We ran DFT-PBEsol on GaAl3N3Sb (Amm2) and found that its volume is 14.1 Å³ per atom. When Sc2AlN3 (Immm) (+2.4% uniaxial strain along [010]) is calculated with DFT-r2SCAN, the volume is 10.6 Å³ per atom. When A15-type V3Ge is calculated with rev-vdW-DF2, the volume is 13.4 Å³ per atom. Experiment gives it a volume of 13.65 Å³/atom (diffraction). When aluminium monotelluride (Fmm2) is calculated with rev-vdW-DF2, the volume is 31.8 Å³ per atom. When InAlO3 (R3m) (at 3 GPa) is calculated with DFT-r2SCAN, the volume is 10.7 Å³ per atom. We ran r2SCAN-L on MgPd2In (Fm-3m) and found that its volume is 16.9 Å³ per atom. We ran CHGNet 0.3.0 (machine-learned potential) on CoPd3 (P4/mmm) (+1% biaxial strain in the (001) plane) and found that its volume is 14.4 Å³ per atom. We ran DFT-r2SCAN on CaTaVO6 (Cm) and found that its volume is 13.0 Å³ per atom. When Rb2AuCl (R-3m) is calculated with TPSS, the volume is 41.8 Å³ per atom. When tantalum digermanide (Fddd) is calculated with DFT-PBEsol, the volume is 15.9 Å³ per atom. When TaGe2 (P6222) is measured, the volume is 15.79 Å³/atom (diffraction). When distrontium stannate (Cmce) (at 2.5 GPa) is calculated with rigid-ion Morse (force field) (remark: doubtful), the volume is 14.7 Å³ per atom. When TaGe (P213) is calculated with DFT-PBEsol, the volume is 16.4 Å³ per atom.